h-BN: theory against experiment

Pressure slope of the gap
- calculated, r2SCAN+rVV10: -145 meV/GPa
- lab: -36 meV/GPa (for the indirect gap, from the optical absorption edge)